Formula  Space group  Case  Theory  Remark  Result  measured
FeP2W  P6_3/mmc  -  vdW-DF3-opt2  doubtful: the average over energy may be far from the value at the Fermi level itself, and can even change the other way  density of states within about 0.4 eV of the Fermi level 0.708 states/eV per atom  -
WS2 (tungsten disulfide)  -  freestanding sheet, +0.5% biaxial strain in its plane  Stillinger-Weber (force field)  without LO-TO splitting  highest zone-center phonon 486 cm-1  -
RuPtNi3Al5  P4mm  -  HSE  -  density of states within about 0.2 eV of the Fermi level 0.229 states/eV per atom  -
yttrium ruthenate pyrochlore  -  -  GGA-PBEsol  -  density of states within about 0.4 eV of the Fermi level 0.698 states/eV per atom; spin polarisation near the Fermi level -13.61 %; largest spin moment on one atom 0.216 μB  ordered moment 1.36 μB (cubic pyrochlore, for Ru, neutron powder diffraction)
Br2Cl2NaTl  Cm  -  PET-OMat-S+D3(BJ) (machine-learned potential)  -  shear modulus (Hill average) 7.81 GPa; Young's modulus (Hill average) 20.07 GPa; Poisson's ratio (Hill average) 0.285  -
Cu2Pd2Sn  C2/m  +1% biaxial strain in the (001) plane  rev-vdW-DF2  -  density of states within about 0.2 eV of the Fermi level 0.395 states/eV per atom  -
Ag4Co  Ibam  -0.75% uniaxial strain along [100]  EAM (force field)  -  volume 17 Å³/atom  -
CuO (cupric oxide)  Cmce  +2.25% shear strain between [010] and [100]  rev-vdW-DF2  -  density of states within about 0.2 eV of the Fermi level 0.764 states/eV per atom; energy relative to the unstrained cell 0.359 meV/atom; shear stress 0.347 GPa  -
alpha-krypton difluoride  -  -  r²SCAN+D3(BJ)  -  energy relative to the P42/mnm structure -13.39 meV/atom  -
Ge3SSe3Sn  I4mm  -  TM  -  median energy of the optical transitions 1.856 eV  -
Nb2O8W  Cm  -  r²SCAN  -  reflectance at 589 nm 18.24 %; refractive index at 589 nm 2.491; extinction coefficient at 589 nm 0.011; refractive index at 193 nm 1.410; extinction coefficient at 193 nm 1.414  -
C20H20AsF6O4S12  P-1  at 2 GPa  rVV10  -  volume 11 Å³/atom  C20H20AsF6O4S12 (P-1) at ambient pressure: volume 12.47 Å³/atom (293 K, diffraction)
AgAuCdS4Si  I-4  -  AM05  -  electron effective mass 0.14 m_e  -
MoNbS6V  Cm  -  rev-vdW-DF2  -  formation energy -1.1 eV/atom  -
C4H7BrINSe2  Cc  on the lattice of C4H7BrINS2  HSE  -  mean distance to the nearest neighbour 1.419 Å; mean distance from the Se site to its first shell of neighbours 1.895 Å  -
Au5Pt  C2/m  -  optPBE-vdW  -  volume 18 Å³/atom  -
PZnZr3  Cmcm  on the lattice of Zr3SiP  GGA-PBEsol  -  mean distance to the nearest neighbour 2.542 Å; mean distance from the Zn site to its 8 nearest neighbours 2.872 Å  -
Ag3HfNaTe4  P-43m  +2.4% uniaxial strain along [001], other dimensions held  LDA  -  computed smallest direct gap 1.973 eV  -
ScCl3 (scandium chloride)  Pmmn  on the lattice of YCl3  HSE06+D3  -  onset of strong absorption (10 per μm) 5.208 eV; reflectance at 589 nm 8.241 %; refractive index at 589 nm 1.805; extinction coefficient at 589 nm 0.000; refractive index at 193 nm 2.316; extinction coefficient at 193 nm 0.501  -
orthorhombic barium metasilicate  -  +2.4% biaxial strain in the (001) plane, other dimensions held  r²SCAN  -  onset of strong absorption (10 per μm) 6.356 eV; reflectance at 589 nm 6.783 %; refractive index at 589 nm 1.704; extinction coefficient at 589 nm 0.000; refractive index at 193 nm 2.146; extinction coefficient at 193 nm 0.169  unstrained BaSiO3 (P212121): refractive index 1.67
Zr3Mn2Pd  P4/mmm  -  r²SCAN  doubtful: the average over energy may be far from the value at the Fermi level itself, and can even change the other way  density of states within about 0.2 eV of the Fermi level 0.356 states/eV per atom  -
BaLaS5Ti2  P4/mmm  -  SevenNet-l3i5 (machine-learned potential)  -  shear modulus (Hill average) 28.37 GPa; Young's modulus (Hill average) 74.20 GPa; elastic constant C11 154.5 GPa; elastic constant C12 78.18 GPa; elastic constant C13 29.19 GPa; elastic constant C33 68.75 GPa  -
As3Ba  C2/m  -1% uniaxial strain along [001]  PET-OMAD-S (machine-learned potential)  -  energy relative to the unstrained cell 0.423 meV/atom; uniaxial stress, positive in tension -0.499 GPa  -
MnAu2Sn  Fm-3m  +0.75% uniaxial strain along [111]  GGA-PBEsol  -  volume 18 Å³/atom  -